## Hg2Cd2MgTe5 in C2/m, monoclinic
r²SCAN results
lattice constant a: 14.26 Å
lattice constant b: 4.246 Å
lattice constant c: 10.51 Å
density: 7.598 g/cm³
mean distance to the nearest neighbour: 2.983 Å
β of the conventional cell: 117.7 °

## HgZnCu4Ge2S2Se6 in Cm, monoclinic, -1.5% biaxial strain in the (001) plane
r²SCAN results
lattice constant a: 10.85 Å
lattice constant b: 7.825 Å
lattice constant c: 8.020 Å
density: 5.870 g/cm³
mean distance to the nearest neighbour: 2.332 Å
shortest distance from Zn to its first shell of neighbours: 2.399 Å

## TiCrF5 in Immm, orthorhombic
r²SCAN results
lattice constant a: 3.879 Å
lattice constant b: 6.435 Å
lattice constant c: 7.736 Å
density: 3.352 g/cm³
mean distance to the nearest neighbour: 1.947 Å

## VLiSe2 in R3m, rhombohedral, +0.75% biaxial strain in the (0001) plane
HSE06 results
lattice constant a: 3.401 Å
lattice constant c: 20.05 Å
density: 5.356 g/cm³
mean distance to the nearest neighbour: 2.523 Å
shortest distance from V to its first shell of neighbours: 2.489 Å
longest distance from V to its first shell of neighbours: 2.496 Å

## ZrGa2-type Al2Ti, +0.75% biaxial strain in the (100) plane
r²SCAN results
lattice constant a: 3.895 Å
lattice constant b: 12.17 Å
lattice constant c: 4.020 Å
density: 3.550 g/cm³
mean distance to the nearest neighbour: 2.726 Å
shortest distance from Al to its first shell of neighbours: 2.710 Å
measured: Al2Ti (Cmmm): a = 3.959, b = 12.094, c = 4.032 Å (diffraction, on the paper's own axes); unstrained Al2Ti (I41/amd): density 3.512 g/cm³ (X-ray density)

## CaMg3Ge8O20 in Pm
r²SCAN results
lattice constant a: 7.327 Å
lattice constant b: 5.649 Å
lattice constant c: 7.963 Å
density: 5.109 g/cm³
mean distance to the nearest neighbour: 1.880 Å
β of the conventional cell: 90.12 °

## PtTi4S10 in C2/m, monoclinic, +2% biaxial strain in the (001) plane
r²SCAN+rVV10 results
lattice constant a: 29.85 Å
lattice constant b: 3.518 Å
lattice constant c: 5.652 Å
density: 3.957 g/cm³
mean distance to the nearest neighbour: 2.413 Å
shortest distance from Ti to its first shell of neighbours: 2.410 Å

## Ge3Te4 in R-3m, rhombohedral, at 3 GPa
r²SCAN+rVV10 results
lattice constant a: 3.939 Å
lattice constant c: 40.16 Å
density: 6.722 g/cm³
mean distance to the nearest neighbour: 2.791 Å
shortest distance from Ge to its first shell of neighbours: 2.749 Å
longest distance from Ge to its first shell of neighbours: 3.004 Å

## Ta6W in C2/m, +3% biaxial strain in the (010) plane
r²SCAN results
lattice constant a: 10.73 Å
lattice constant b: 3.159 Å
lattice constant c: 7.605 Å
density: 16.53 g/cm³
mean distance to the nearest neighbour: 2.820 Å
shortest distance from W to its first shell of neighbours: 2.795 Å

## TiBiF6 in R-3, rhombohedral, +0.75% uniaxial strain along [0001]
r²SCAN results
lattice constant a: 5.317 Å
lattice constant c: 15.13 Å
density: 4.988 g/cm³
mean distance to the nearest neighbour: 2.013 Å
shortest distance from Bi to its first shell of neighbours: 2.280 Å
longest distance from Bi to its first shell of neighbours: 2.280 Å

## Be2KF5 in C2, monoclinic, +1% uniaxial strain along [001]
HSE06 results
lattice constant a: 8.055 Å
lattice constant b: 4.497 Å
lattice constant c: 6.134 Å
density: 2.279 g/cm³
mean distance to the nearest neighbour: 1.675 Å
shortest distance from F to its first shell of neighbours: 1.491 Å

## PbSnO3 in P4/mbm
r²SCAN results
lattice constant a: 5.714 Å
lattice constant c: 4.147 Å
density: 9.172 g/cm³
mean distance to the nearest neighbour: 2.177 Å
measured: PbSnO3 (phase not stated): density 8.1 g/cm³

## Sn2Cu2AuNi3 in Amm2, orthorhombic, +2% uniaxial strain along [001]
r²SCAN results
lattice constant a: 4.262 Å
lattice constant b: 5.590 Å
lattice constant c: 9.554 Å
density: 10.76 g/cm³
mean distance to the nearest neighbour: 2.590 Å
shortest distance from Cu to its first shell of neighbours: 2.501 Å

## double perovskite BiLuBa2O6
r²SCAN results
lattice constant a: 8.547 Å
density: 8.026 g/cm³
mean distance to the nearest neighbour: 2.289 Å

## BiMn2Na3O6 in C2, monoclinic, +0.75% biaxial strain in the (001) plane
r²SCAN results
lattice constant a: 5.840 Å
lattice constant b: 9.399 Å
lattice constant c: 5.816 Å
density: 5.431 g/cm³
mean distance to the nearest neighbour: 2.069 Å
shortest distance from O to its first shell of neighbours: 1.934 Å

## AgIr8 in I4/mmm, tetragonal
PBEsol results
lattice constant a: 9.964 Å
lattice constant c: 2.664 Å
density: 20.66 g/cm³
mean distance to the nearest neighbour: 2.619 Å